DFT results

## NbO<sub>2</sub> (I4<sub>1</sub>/amd), at 3 GPa
DFT-r2SCAN results
computed E<sub>g</sub>: 0.00 eV
lab value: NbO2 (I41/a) at ambient pressure: band gap = 0.88 eV

## YCl3 (R-3), at 1 GPa
DFT (LDA) results
mean atomic volume: 26.2 Å³ per atom
lab value: YCl3 (C2/m) at ambient pressure: volume = 31.05 Å³/atom (diffraction)

## NbMoN2 (P-3m1)
DFT-PBEsol results
a-axis length: 2.867 Å
lattice constant c: 5.721 Å
mass density: 8.844 g cm⁻³
average distance from each atom to its closest neighbor: 2.178 Å
smallest first-neighbour distance of niobium: 2.206 Å
d<sub>max</sub> from Nb to its first coordination shell: 2.206 Å

## KHP2O6 (R32)
MACE-MPA-0 (machine-learned potential) results
mean atomic volume: 8.3 Å³ per atom